We ran PBE0 on ordered Bi2S1.5Te1.5 [R3m] ((0001) plane strained biaxially by +1%, remaining dimensions unchanged) and found that its computed E_g^dir is 1.162 eV. As measured, unstrained Bi2S1.5Te1.5 (alloy, R-3m) has a band gap of 0.2 eV (ARPES at 10-80 K).

We ran PBE0@PBE on 3R-molybdenum(IV) selenide [R3m] and found that its computed E_g^dir is 2.617 eV. When MoSe2 (2H, P63/mmc) is measured, the smallest direct gap is 1.6 eV.

We ran HSE06@PBE on α-trilithium antimonide (under 3 GPa pressure) and found that its computed E_g^dir is 2.513 eV. Experimentally, Li3Sb (Fm-3m) has a smallest direct gap of 3.1 eV (film, optical).

When cadmium cobaltite [Pmmn] is calculated with PBE+U, the computed E_g^dir is 1.918 eV.

When sillimanite (Al2SiO5) [Pnma] ((100) plane strained biaxially by +3%, remaining dimensions unchanged) is calculated with GGA-PBE, the computed E_g^dir is 4.698 eV. When unstrained Al2SiO5 (Pnma) is measured, the band gap is 9.1 eV (single crystal, XPS valence edge plus core-level electron energy loss onset).

We ran HSE06@PBE on Zn4SnSiO8 [I-4] and found that its computed E_g^dir is 3.617 eV.

When W2MoO9 [Cmmm] is calculated with GGA-PBE, the computed E_g^dir is 0.562 eV.

We ran revPBE+D3(BJ) on Li2AuF5 [Cmcm] and found that its computed E_g^dir is 1.353 eV.

When MoSeTe [P-6m2] (-0.75% (0001) biaxial strain) is calculated with HSE06@PBE, the computed E_g^dir is 1.329 eV.

We ran HSE06@PBE on a two-dimensional (2D) nanosheet of indium(II) selenide and found that its computed E_g^dir is 2.471 eV.

When W2SeTe3 [P3m1] (-0.8% biaxial strain in the (0001) plane) is calculated with GW (G0W0@LDA), the computed E_g^dir is 1.385 eV.

When Ba2TiPbO6 [P4mm] is calculated with PBE0, the computed E_g^dir is 3.678 eV.